Computed values

Q: What does DFT (PBEsol) give for 2H-Si0.5Ge0.5 (remark: doubtful: it includes the strain energy of another functional's geometry)?
A: The formation energy is 0.03 eV/atom.

Task: estimate the DFT (PBEsol) result for ScZnInO4(11-20) surface (R3m, No. 160) (3.4 Å thick).
Answer: surface energy 0.92 J/m2

Q: What does DFT (PBEsol) give for a neutral carbon-on-silicon antisite defect (site 1 of 2) in NbSi2C3 (P3m1, No. 156) (24-site supercell)?
A: The density of states within about 0.4 eV of the Fermi level is 0.290 states/eV per atom.

Experimentally, bulk TiOs (B2, Pm-3m) has a band gap of 0 eV (a metal, no gap).
Q: What does DFT (PBE) give for B2 TiOs(110) surface (10.8 Å thick)?
A: The calculated band gap is 0.00 eV.

Q: What does HSEsol give for a 2D form of WSSe (P-3m1, No. 164) (2-layer slab)?
A: The ionization potential is 4.95 eV.

Task: estimate the DFT (PBEsol) result for Hf3C2N(010) surface (Immm, No. 71) (4.6 Å thick).
Answer: work function 2.86 eV

Task: estimate the MACE-MPA-0 (machine-learned potential) result for a vanadium substitutional on tungsten in D019 WCo3 (P63/mmc, No. 194) (site fraction 1/6).
Answer: substitution energy -0.32 eV

Task: estimate the DFT (r2SCAN) result for RuO2(110) surface (Pa-3, No. 205) (6.8 Å thick).
Answer: surface energy 1.89 J/m2

Task: estimate the PBE+D3(BJ) result for a 2D form of ordered Nb0.5Ta0.5O2 (Cm, No. 8) (number of layers: 1).
Answer: density of states within about 0.2 eV of the Fermi level 0.513 states/eV per atom

Q: What does DFT (PBEsol) give for a manganese substitutional on germanium (site 4 of 4) in ordered Si0.125Ge0.875 (Cmm2, No. 35) (doped at 1 in 28, biaxially strained by -1% in the (110) plane)?
A: The substitution energy is 2.07 eV.

Task: estimate the MACE-MPA-0 (machine-learned potential) result for B27 TiSi(001) surface (5.0 Å thick).
Answer: surface energy 2.28 J/m2

Q: What does DFT (PBE) give for TiHfCN(110) surface (P4/mmm, No. 123) (6.7 Å thick) (remark: doubtful: it includes the strain energy of another functional's geometry)?
A: The surface energy is 1.29 J/m2.

Task: estimate the MS2 result for a (001) slab of PbSe (~9 Å thick, outermost Pb replaced by Sr).
Answer: ionization potential 4.07 eV

Measurements on ScRu (Pm-3m) find a volume of 16.43 Å³/atom (diffraction).
Q: What does DFT (PBE) give for B2 ScRu?
A: The volume is 16.5 Å³/atom.

Experiment gives GaN (F-43m) a band gap of 3.3 eV (zincblende, 0 K, direct).
Q: What does DFT (PBE) give for zinc-blende GaN?
A: The calculated widest gap near the Fermi level is 1.568 eV and the calculated gap between filled and empty levels is 1.568 eV.

Q: What does DFT (PBE) give for ordered Sn0.5Si0.5(100) surface (Pmma, No. 51) (film thickness: 8.4 Å, termination: H)?
A: The ionization potential is 4.59 eV.